Computed values

| Compound | Space group | Case | Method | Remark | Result | experiment |
|---|---|---|---|---|---|---|
| Sc<sub>2</sub>LuAlO<sub>6</sub> | P-6m2, hexagonal | - | GGA-PBEsol | - | formation energy -3.35 eV per atom | - |
| hcp Ni | P6<sub>3</sub>/mmc, hexagonal | alternating spin-up and spin-down (0001) planes | vdW-DF-cx | - | largest spin moment on one atom 0.000 μB | Ni (fcc, Fm-3m): ordered moment = 0.6 μB (for Ni, 0 K, neutron diffraction) |
| NaCl-type ErP | - | - | WC | not the ground state | largest spin moment on one atom 2.671 μB | ordered moment = 5.7 μB (for Er) |
| TaGe<sub>2</sub> | Pnma, orthorhombic | - | GGA-PBE | - | formation energy -0.16 eV per atom | - |
| YSc<sub>4</sub>In<sub>2</sub>N<sub>7</sub> | Cm, monoclinic | +1.2% strain applied along the [010] axis | GGA-PBEsol | - | lattice constant a 14.06 Å; lattice constant b 3.292 Å; lattice constant c 7.885 Å; density 5.834 g/cm³; mean distance to the nearest neighbour 2.244 Å; shortest distance from In to its first shell of neighbours 2.229 Å | - |
| rock-salt ScN | Fm-3m | -1.6% uniaxial strain along [110] | WC | - | density of states within about 0.2 eV of the Fermi level 0.030 states/eV per atom | - |
| InAgO | Cmme, orthorhombic | - | r²SCAN | doubtful: the average over energy may be far from the value at the Fermi level itself, and can even change the other way | density of states within about 0.4 eV of the Fermi level 0.121 states/eV per atom | - |
| tetragonal SrC<sub>2</sub> | - | +1% strain applied along the [001] axis | GGA-PBE | - | volume 19.4 Å³ per atom | unstrained SrC2 (I4/mmm): volume = 19.09 Å³/atom (diffraction) |
| FeB-type TiSi | Pnma, orthorhombic | - | SCAN | doubtful: it includes the strain energy of another functional's geometry | formation energy -0.77 eV per atom | formation enthalpy = -143 kJ/mol (mass spectrometry) |
| Ti<sub>2</sub>CoCu | P4/mmm, tetragonal | +0.5% isotropic strain within the (100) plane | EAM (force field) | - | energy relative to the unstrained cell 0.092 meV/atom; mean in-plane stress, positive in tension 0.214 GPa | - |
| tetrataenite (FeNi) | - | -1% strain applied along the [110] axis | PET-OMat-S (machine-learned potential) | without LO-TO splitting | highest zone-center phonon 285 cm⁻¹ | - |
| MoSnS4 | - | sheet | GGA-PBE | - | mean distance to the nearest neighbour 2.452 Å; height between the outermost atoms 2.863 Å; lattice constant a 3.474 Å; lattice constant b 6.507 Å; mean distance from the Mo site to its 6 nearest neighbours 2.437 Å | - |
| WAl<sub>3</sub> | I4/mmm, tetragonal | - | LDA | - | volume 14.6 Å³ per atom | - |
| NaAgO | F-43m, cubic | +2% (001) biaxial strain, out-of-plane dimension fixed | PET-MAD-S 1.6 (machine-learned potential) | - | energy relative to the unstrained cell 6.000 meV/atom; mean in-plane stress, positive in tension 3.138 GPa | - |
| LiCrS<sub>2</sub> | P-3m1, trigonal | - | vdW-DF-cx | not the ground state | magnetic moment 0.75 μB per atom | - |
| HfZrSSe<sub>3</sub> | P3m1, trigonal | - | PBE+D3(BJ) | - | shear modulus (Hill average) 26.96 GPa; Young's modulus (Hill average) 65.19 GPa; elastic constant C11 120.9 GPa; elastic constant C12 23.96 GPa; elastic constant C13 9.47 GPa | - |
| Ge<sub>3</sub>Si | P3m1, trigonal | +2.4% strain applied along the [11-20] axis | Tersoff (force field) | - | energy relative to the unstrained cell 5.625 meV/atom; uniaxial stress, positive in tension 3.419 GPa | - |
| Te | C2/m | - | GGA-PBE | - | volume 33.2 Å³ per atom | Te (P3121): volume = 33.94 Å³/atom (diffraction) |
| TeCl<sub>2</sub> | P4<sub>2</sub>/mnm, tetragonal | - | LDA | - | theoretical smallest direct gap 0.762 eV | - |
| wurtzite GaN | P63mc | +2% uniaxial strain along [1-100] | GW (G0W0 from PBE) | - | theoretical smallest direct gap 2.386 eV | unstrained GaN (2H, P63mc): band gap = 3.4 eV |
| V<sub>2</sub>CoBC | Pnnm, orthorhombic | - | GGA-PBE | - | largest spin moment on one atom 0.010 μB | - |
| LaCo<sub>3</sub>B<sub>4</sub>O<sub>12</sub> | R32, rhombohedral | - | GGA-PBEsol | - | formation energy -2.05 eV per atom | - |
| W3MoS6Se2 | Imm2 | - | GFN1-xTB (tight binding) | - | lowest optical phonon at the zone centre (negative if imaginary) 23.69 cm⁻¹ | - |
| Hf<sub>2</sub>ZrMoO<sub>8</sub> | Pmm2, orthorhombic | - | GGA-PBE | - | volume 11.0 Å³ per atom | - |
| CoCuCr4O8 | F-43m | at the lattice parameters of CoCuRh4O8 | GGA-PBEsol | doubtful | magnetic moment 0.79 μB per atom | - |
| H<sub>4</sub>SnN<sub>2</sub>F<sub>2</sub> | C2/m, monoclinic | applied [001]–[010] shear of +2.25% | GLLB-SC | doubtful | hole mass (harmonic mean over directions) 1.182 m_e | - |
| Pb3SSe2 | Immm | +2.4% biaxial strain in the (001) plane | GGA-PBE | - | longest distance from S to its first shell of neighbours 3.152 Å; strain normal to the (001) plane -1.686 % | - |
| MgZnF<sub>4</sub> | P-42<sub>1</sub>m, tetragonal | - | SevenNet-0+D3(BJ) (machine-learned potential) | - | volume 11.5 Å³ per atom | - |
| Na<sub>5</sub>AlSe<sub>2</sub>S<sub>2</sub> | P2<sub>1</sub>, monoclinic | - | PET-OMat-S (machine-learned potential) | - | volume 24.5 Å³ per atom | - |
| In<sub>4</sub>Al<sub>4</sub>P<sub>4</sub>Sb<sub>3</sub>As | R3m, rhombohedral | -0.5% isotropic strain within the (0001) plane | GGA-PBE | - | lattice constant a 8.493 Å; lattice constant c 20.85 Å; density 4.327 g/cm³; mean distance to the nearest neighbour 2.488 Å; shortest distance from Sb to its first shell of neighbours 2.630 Å; longest distance from Sb to its first shell of neighbours 2.824 Å | - |
| VCoNiSi<sub>6</sub> | I4mm, tetragonal | - | SevenNet-l3i5 (machine-learned potential) | without LO-TO splitting | highest zone-center phonon 436 cm⁻¹ | - |
| RbScO<sub>2</sub> | P6<sub>3</sub>/mmc, hexagonal | -4.5% isotropic strain within the (0001) plane | LDA | - | volume 12.8 Å³ per atom | unstrained RbScO2 (P63/mmc): volume = 14.63 Å³/atom (diffraction) |